Within MACE-MPA-0 (machine-learned potential), MnFe₃Co₃Pt [Pmm2] (ε_biax = +1.6% in the (010) plane) is found to have a volume per atom of 13 Å³ per atom. C4N5Se3 [P-1] (-2% biaxial strain in the (001) plane) was studied in rVV10, where its volume per atom equals 14 Å³ per atom. Within r²SCAN+D3(BJ)-ATM, Ba₂Li₆In [P3̄m1] (-1.5% uniaxial strain parallel to [0001]) is found to have a volume per atom of 28 Å³ per atom. Experiment gives unstrained TaCo3 (Pm-3m) a volume of 12.36 Å³/atom (diffraction). L12 TaCo3 [Pm-3m] (-1.5% uniaxial strain along [111]) was studied in EAM (force field), where its volume per atom equals 12 Å³ per atom. As measured, PtTe (P63/mmc) has a volume of 19.93 Å³/atom (diffraction). PtTe [P63/mmc] was studied in PBEsol, where its volume per atom equals 21 Å³ per atom. As measured, CaCl2 (Pnnm) has a volume of 28.09 Å³/atom (diffraction). calcium chloride (CaCl₂) [Pnma] was studied in CHGNet 0.3.0+D3(BJ) (machine-learned potential) (remark: doubtful: it relaxed to a cell whose proportions differ from the given one's by over 8%), where its volume per atom equals 28 Å³ per atom. MgFe₂O₃ [C2/m] was studied in PET-OMat-S (machine-learned potential), where its volume per atom equals 10 Å³ per atom. TiV2Fe [Immm] was studied in MACE-MPA-0 (machine-learned potential), where its volume per atom equals 13 Å³ per atom. Al₃NbW₂Ag₂ [Pmm2] (P = 3 GPa) was studied in SOGGA, where its volume per atom equals 15 Å³ per atom. Sc₂Ni₈ZnAu [P4̄m2] was studied in PBEsol, where its volume per atom equals 12 Å³ per atom. kesterite Cu₂ZnGeTe₄ (P = 6 GPa) was studied in PET-OMAD-S (machine-learned potential), where its volume per atom equals 24 Å³ per atom. Within HSE06, Ta₃Pd [Cmmm] (P = 4 GPa) is found to have a volume per atom of 17 Å³ per atom. In₂MoO₆ [I4̄2m] was studied in HSE06, where its volume per atom equals 13 Å³ per atom. In experiments on ErTi2Ga4 (I4/mmm), the volume is 17.57 Å³/atom (diffraction). ErTi₂Ga₄ [I4/mmm] was studied in PBEsol, where its volume per atom equals 17 Å³ per atom. As measured, ZrPdSn (F-43m) has a volume of 21.05 Å³/atom (diffraction). ZrPdSn [Pnma] was studied in PET-OMAD-S (machine-learned potential), where its volume per atom equals 19 Å³ per atom. Within HSE06+D3, Se₃S [C2] (ordered C2 structure with 50% unlike-atom pairs) is found to have a volume per atom of 31 Å³ per atom.